## GaAl4N2Sb3 (R3m, #160)
rSCAN results
N(E) within ~0.2 eV of EF: 0.158 states/eV per atom

## BaGa2Se4 (Cccm, #66)
DFT-LDA results
directionally averaged hole effective mass (harmonic mean): 0.624 mₑ

## Cu2TiO4 (Fd-3m, #227), keeping the Fe2TiO4 lattice
DFT (r2SCAN) results
net spin moment: 0.29 μB/atom

## MnPtAl (P63/mmc)
DFT (r2SCAN) results
a-axis lattice constant: 4.327 angstrom
c lattice constant: 5.505 angstrom
calculated density: 10.31 g/cm^3
mean nearest-neighbour (NN) spacing: 2.583 angstrom

## Zn5In2S8 (I-4m2), +1.6% uniaxial strain along [110], other dimensions held
hybrid DFT (HSE06) results
calculated smallest direct gap: 2.587 eV
directionally averaged hole effective mass (harmonic mean): 0.617 mₑ
strain energy: 1.152 meV/atom
uniaxial stress (tension positive): 1.187 GPa
measured: unstrained Zn5In2S8 (P3m1): band gap = 2.88 eV (powder, diffuse reflectance)

## TiWNiAl5 (P2, #3), uniaxial strain ∥ [010]: +3%
DFT (r2SCAN) results
N(E) within ~0.2 eV of EF: 0.595 states/eV per atom
strain energy: 11.10 meV/atom
uniaxial stress (tension positive): 7.878 GPa

## In6PAs2Sb3 (P1, #1)
DFT (r2SCAN) results
V/N: 31.3 Å^3/atom

## NbV2Si (Ama2), +1% biaxial strain in the (100) plane
DFT (PBEsol) results
N(E) within ~0.2 eV of EF: 1.458 states/eV per atom
strain energy: 3.654 meV/atom
mean in-plane stress (negative in compression): 3.357 GPa

## Y2TeS (R-3m, #166)
DFT (r2SCAN) results
V/N: 25.1 Å^3/atom

## magnesia (MgO)
DFT-LDA results
V/N: 9.2 Å^3/atom
measured: volume = 9.35 Å³/atom (300 K, diffraction)

## LiScTiCoCu2Al3 (Pm)
hybrid DFT (HSE06) results
V/N: 14.6 Å^3/atom

## YNiLi (Pmma, #51)
hybrid DFT (HSE06) results
calculated VBM–CBM gap: 0.00 eV

## Ga5AlN3Sb3 (Cm, #8)
DFT (PBEsol) results
V/N: 17.6 Å^3/atom

## Pb2TeS (P4/mmm, #123)
PET-OMAD-S (machine-learned potential) results
enthalpy of formation: -0.38 eV per atom

## La6Sn3S2 (I4/mmm, #139)
DFT (PBEsol) results
enthalpy of formation: -1.05 eV per atom

## SrCrO2 (P4/mmm, #123)
optB88-vdW results
remark: not the ground state
N(E) within ~0.2 eV of EF: 0.738 states/eV per atom
average vF: 2.078 10⁵ m/s
electron spin polarization in an energy window around EF: 75.24 %
largest atomic spin magnetic moment: 2.768 μ_B

## Pb3SnMgTe5 (R3m), -2% uniaxial strain along [11-20]
DFT (PBEsol) results
remark: doubtful: the gap is so narrow that the bands may be inverted
directionally averaged hole effective mass (harmonic mean): 0.113 mₑ

## barium orthogermanate (Ba2GeO4) (I4/mmm, #139)
DFT (r2SCAN) results
V/N: 14.9 Å^3/atom

## Ti3Zn5 (Pmmm)
PET-OMat-S (machine-learned potential) results
enthalpy of formation: -0.19 eV per atom

## Sc4Ag2ZnAl (R-3m)
DFT (PBEsol) results
N(E) within ~0.2 eV of EF: 0.936 states/eV per atom
G_VRH: 34.57 GPa
isotropic Young's modulus in the Voigt–Reuss–Hill (VRH) scheme: 91.62 GPa
elastic modulus C11: 151.1 GPa
elastic modulus C12: 65.23 GPa
elastic modulus C13: 45.88 GPa

## platinum monogermanide (PtGe) (P6_3/mmc, #194)
TASK results
reflectance (589 nm): 62.76 %
RI at 589 nm: 2.096
k (589 nm): 3.596
RI at 193 nm: 1.708
k (193 nm): 2.358

## Co3PtNi2 (P2/m, #10), uniaxial strain ∥ [010]: +2.25%
EAM (force field) results
strain energy: 2.627 meV/atom
uniaxial stress (tension positive): 3.134 GPa

## Ba3C (Cmme, #67)
DFT (r2SCAN) results
enthalpy of formation: 0.47 eV per atom

## Ga3AlN4 (P3m1)
DFT (PBEsol) results
directionally averaged hole effective mass (harmonic mean): 0.625 mₑ

## Hg2SeTe (C2, #5)
SevenNet-l3i5+D3(BJ) (machine-learned potential) results
enthalpy of formation: -0.13 eV per atom

## Sn3Pb3C4Ge2 (Pmm2, #25)
optPBE-vdW results
remark: doubtful: it includes the strain energy of another functional's geometry
enthalpy of formation: 0.93 eV per atom

## FeRh6Pd (Pmm2, #25)
MACE-MPA-0 (machine-learned potential) results
remark: not the ground state
V/N: 14.1 Å^3/atom

## Lu3RuGa2Zn3 (P-62m, #189)
SOGGA results
V/N: 18.0 Å^3/atom

## Co5Ge3 (Cmmm), -1.2% biaxial strain in the (010) plane
PET-OMat-S (machine-learned potential) results
V/N: 11.6 Å^3/atom

## Mn2Co4SiGe (P4/mmm, #123), ε_biax = -1% in the (001) plane
DFT (r2SCAN) results
net spin moment: 1.25 μB/atom

## Zr6FeNi (I4/mmm, #139)
MACE-MPA-0 (machine-learned potential) results
bulk modulus: 108 GPa

## Ba2BiNbO6 (I4/m, #87)
hybrid DFT (HSE06) results
V/N: 15.6 Å^3/atom